Computed values

Formula & Symmetry & System & Theory & Computed bandgap [eV] & experiment \\
\hline
CaH$_{12}$O$_{6}$Br$_{2}$ & #150 & - & AM05 & 4.33 & - \\
Hf2NbVSi4 & Pmmm & on the lattice of Ti2NbVSi4 & rSCAN & 0.00 & - \\
ordered Ge$_{0.25}$Si$_{0.75}$O$_{2}$ & #12 & - & HSE03 & 5.29 & - \\
TaZr$_{2}$SnSe$_{3}$S$_{5}$ & #156 & - & DFT-r2SCAN & 0.00 & - \\
hexagonal GeSb$_{4}$Te$_{7}$ & - & +1% uniaxial strain along [0001], other dimensions held & DFT (LDA) & 0.00 & GeSb4Te7 (amorphous): optical gap 0.5 eV (film, optical transmission) \\
PbGe$_{2}$Te$_{3}$ & #71 & - & HSE06@PBE & 0.82 & - \\
CsKHCl & #99 & +2.4% uniaxial strain along [001], other dimensions held & HSE06@PBE & 3.94 & - \\
stishovite (SiO$_{2}$) & - & - & GW (G₀W₀@LDA) & 7.66 & optical gap 8.75 eV (single crystal, 290 K, optical absorption threshold) \\
cubic CuTi$_{2}$S$_{4}$ & - & -1% biaxial strain in the (001) plane & GFN1-xTB (tight binding) & 0.00 & unstrained CuTi2S4 (Fd-3m): band gap 0 eV (a metal, no gap) \\
rock-salt BaS & Fm-3m & at 3 GPa & GW (G₀W₀@LDA) & 3.50 & BaS (rock salt, Fm-3m) at ambient pressure: band gap 3.78 eV (indirect) \\
GaBNP & #156 & on the lattice of AlBNP & r2SCAN+rVV10 & 0.00 & - \\
ordered W$_{0.25}$Mo$_{0.75}$S$_{2}$ & #25 & - & optB86b-vdW & 0.90 & - \\